Calculated properties

HSE06 gives rhodium incorporated on the copper sublattice in hexagonal CuCNS (P6₃mc, no. 186) (12.5% Rh) (remark: doubtful: a missing or small moment may come from starting with too little spin, or none) a calculated widest band gap in the vicinity of the Fermi level of 2.021 eV and a calculated electronic gap between occupied and empty levels of 0.000 eV. Experimentally, undoped CuCNS (P63mc) has a band gap of 3.6 eV.

HSE06 predicts that a neutral Ba vacancy (12-fold site) in Ba6RhSb2 (P31m) (27-atom cell) has a DOS near EF (about ±0.4 eV) of 0.601 states/eV per atom.